First-principles data

TiGe₃ (Cmcm)
functional: hybrid DFT (HSE06)
calculated energy gap: 0.0 eV

gamma-TaNO, biaxially strained by +1.6% in the (100) plane
functional: hybrid DFT (HSE06)
calculated energy gap: 3.2 eV
experiment: unstrained TaNO (C2/m): optical gap = 2.15 eV (roughly, at an unstated temperature)

CaP₂GeO₆ (R3̄), lattice fixed to that of CaB₂GeO₆
functional: DFT (LDA)
remark: doubtful: the cells may be in different spin or electronic states, so their differences needn't come from the stated change
calculated energy gap: 2.9 eV

GaAlBe₂Si₂As₆ (P1)
functional: hybrid DFT (HSE06)
calculated energy gap: 1.7 eV

delafossite CuLaO₂, biaxially strained by -3% in the (112̄0) plane
functional: MS1
calculated energy gap: 2.6 eV

ZrW₃S₇Te (P3m1), biaxially strained by +1.6% in the (0001) plane
functional: GFN1-xTB (tight binding)
remark: doubtful: so small a gap may close between the k-points
calculated energy gap: 0.0 eV

zeta-Fe2N-type CV₂
functional: r2SCAN-L
calculated energy gap: 0.0 eV
experiment: VC0.5 (alloy, orthorhombic, Pbcn): band gap = 0 eV (a metal, no gap)

Cd₃Be₂Se₄Te (Imm2)
functional: hybrid DFT (HSE06)
calculated energy gap: 1.5 eV

TbCs₃F₆ (Fm3̄m)
functional: B1WC
calculated energy gap: 4.1 eV

Ga₂SeTe₂ (R3̄m), lattice fixed to that of Sb₂SeTe₂
functional: r2SCAN+rVV10
calculated energy gap: 0.0 eV
experiment: unstrained Ga2SeTe2 (defect zincblende, vacancies without long-range order, F-43m): band gap = 1.27 eV (optical transmission and reflectance)

PbGe₅Se₈ (C2/m), lattice fixed to that of Sn₅PbSe₈
functional: hybrid DFT (HSE06)
calculated energy gap: 0.0 eV

CaSr₂B₂Se₆ (C2/m)
functional: hybrid DFT (HSE06)
calculated energy gap: 2.2 eV

BeMgSe₂ (I4̄2d)
functional: DFT (r2SCAN)
calculated energy gap: 3.3 eV

massicot (PbO), biaxially strained by +3.6% in the (100) plane
functional: rev-vdW-DF2
calculated energy gap: 2.0 eV
experiment: unstrained PbO (Pbcm): band gap = 2.7 eV (at an unstated temperature)

Hg2GeTe4 (I-4), -1% biaxial strain in the (100) plane
functional: GAM
calculated energy gap: 0.1 eV
experiment: unstrained Hg2GeTe4 (I-4): band gap = 0.4 eV (polycrystal, Goldsmid-Sharp estimate from the measured Seebeck maximum)

AuAgTi₆ (Pm3̄)
functional: DFT (LDA)
calculated energy gap: 0.0 eV